Calculated properties

| Crystal | Symmetry | Case | Method | Remark | Result | experiment |
|---|---|---|---|---|---|---|
| trigonal LaCu3As2 | P-3m1, trigonal | - | PET-MAD-S 1.6 (machine-learned potential) | without LO-TO splitting | highest optical phonon frequency at Γ 184 1/cm | - |
| monoclinic Ti4AsSb2Bi | P2/m, monoclinic | - | MACE-MPA-0 (machine-learned potential) | - | softest optical mode frequency at q = 0 (negative if unstable) -56.05 1/cm | - |
| orthorhombic CdBa2S3 | Pnma, orthorhombic | - | DFT (PBEsol) | - | volume per atom 27 Å³ per atom | volume = 27.77 Å³/atom (diffraction) |
| tetragonal GaPd2Pt | P4/mmm, tetragonal | - | DFT-LDA | - | formation energy -0.5 eV per atom | - |
| monoclinic SbSe2 | C2/m, monoclinic | +3% biaxial strain in the (001) plane | PET-OMat-S+D3(BJ) (machine-learned potential) | - | total energy per atom referenced to zero strain 7.572 meV atom⁻¹; mean in-plane stress (negative in compression) 1.384 GPa | - |
| cubic GaCo2Ge | Fm-3m, cubic | on the lattice of Co2AlGe | DFT-LDA | - | magnetic moment 0.3 μB per atom | - |
| cubic PbPd7 | Fm-3m, cubic | at 8 GPa | HSE06 hybrid DFT | - | electronic DOS in a window of about ±0.2 eV centered on the Fermi energy 0.743 states/eV per atom | - |
| orthorhombic Al2Ni8P | Immm, orthorhombic | +2.4% uniaxial strain along [100] | r2SCAN meta-GGA | - | distance from P to its farthest first-shell neighbor 2.408 Å; average transverse strain -0.550 % | - |
| Pb6CdTe7 | I4/mmm | - | PET-OMat-S (machine-learned potential) | - | volume per atom 35 Å³ per atom | - |
| tetragonal ordered Mg0.25Zn0.75Ni | P4/mmm, tetragonal | on the lattice of MgPd4Zn3 | HSE06 hybrid DFT | - | calculated band-gap energy 0.0 eV | - |
| tetragonal ZnNiCr2 | P4/mmm, tetragonal | - | HSE03 | - | magnetic moment 0.0 μB per atom | - |
| rhombohedral V2NbTaPbO11 | R3m, rhombohedral | - | DFT (PBEsol) | - | me* 0.87 m₀ | - |
| ScGaAl2N4 | P1 | - | DFT (PBEsol) | - | volume per atom 12 Å³ per atom | - |
| W3Ti2Si2C7 | R3m | at 3 GPa | DFT (PBEsol) | doubtful: the average over energy may be far from the value at the Fermi level itself, and can even change the other way | electronic DOS in a window of about ±0.4 eV centered on the Fermi energy 0.397 states/eV per atom | - |
| hexagonal SnIn4C2Se | P-6m2, hexagonal | - | TM | - | electronic DOS in a window of about ±0.2 eV centered on the Fermi energy 0.227 states/eV per atom | - |
| orthorhombic MnMoNb6 | Fmmm, orthorhombic | - | MACE-MPA-0 (machine-learned potential) | - | volume per atom 17 Å³ per atom | - |
| tetragonal AgLaAsF | P4/nmm, tetragonal | - | DFT (PBEsol) | - | volume per atom 18 Å³ per atom | - |
| orthorhombic Al2Ru2Co | Imm2, orthorhombic | - | r2SCAN meta-GGA | - | ρ_calc 8.018 g cm⁻³; ⟨dNN⟩ 2.513 Å; cell length a 2.735 Å; unit cell dimension b 3.699 Å; cell length c 12.90 Å; mean radius of the first coordination shell around the ruthenium site 2.732 Å | - |
| tetragonal WTiSi4 | P4/nmm, tetragonal | - | v2-sregTM | - | electronic DOS in a window of about ±0.4 eV centered on the Fermi energy 0.373 states/eV per atom | - |
| triclinic PN2Br5 | P1, triclinic | - | r2SCAN+D3(BJ) | - | ρ_calc 3.062 g cm⁻³; ⟨dNN⟩ 2.002 Å; cell length a 5.875 Å; unit cell dimension b 6.172 Å; cell length c 7.518 Å; mean radius of the first coordination shell around the bromine site 2.327 Å | - |
| Ge2Si3C2 | R3m | - | DFT-LDA | - | electronic DOS in a window of about ±0.4 eV centered on the Fermi energy 0.144 states/eV per atom | - |
| tetragonal ordered Si0.5Sn0.5 | I-4, tetragonal | -1.6% biaxial strain in the (001) plane | SevenNet-l3i5 (machine-learned potential) | - | total energy per atom referenced to zero strain 3.462 meV atom⁻¹; mean in-plane stress (negative in compression) -1.274 GPa | - |
| monoclinic Nb2Ca2O7 | C2/m, monoclinic | +2% biaxial strain in the (001) plane, other dimensions held | HSE06+BSE | - | lowest direct exciton binding energy 1.728 eV; lowest optically allowed excitonic transition energy 4.244 eV; n_BSE(589 nm) 1.968 | unstrained Nb2Ca2O7 (P21): refractive index = 1.97 (single crystal, least principal value) |
| cubic IrMo3N | Pm-3m, cubic | - | r2SCAN meta-GGA | - | formation energy -0.2 eV per atom | - |
| Hf3TiS8 | - | sheet | HSE06 hybrid DFT | - | calculated lowest direct bandgap 1.603 eV | - |
| Zr4Ta2SiC4 | C2/m | - | HSE06 hybrid DFT | - | volume per atom 14 Å³ per atom | - |
| tetragonal GaRu2W | P4/mmm, tetragonal | - | vdW-DF-cx | - | volume per atom 14 Å³ per atom | - |
| tetragonal CoSr2O2ClI | I4mm, tetragonal | - | HSE06 hybrid DFT | doubtful | calculated band-gap energy 1.8 eV | - |
| hexagonal PdNiPt8La2 | P6/mmm, hexagonal | +1% biaxial strain in the (10-10) plane | HSEsol | - | calculated band-gap energy 0.0 eV | - |
| orthorhombic Ni3CoPt4Mn | Imm2, orthorhombic | +3% biaxial strain in the (001) plane, other dimensions held | HSE06 hybrid DFT | - | calculated band-gap energy 0.0 eV | - |
| tetragonal Ga3Ta5 | I4/mcm, tetragonal | - | PET-MAD-S 1.6 (machine-learned potential) | - | volume per atom 17 Å³ per atom | - |
| Pt2B | P4/mmm | - | HSE06 hybrid DFT | - | electronic DOS in a window of about ±0.4 eV centered on the Fermi energy 0.224 states/eV per atom; G_VRH 79.79 GPa; VRH Young's modulus 218.7 GPa; highest phonon frequency at q = 0 for the cell used in the calculation 278.6 1/cm; Hill-averaged Poisson ratio 0.370 | - |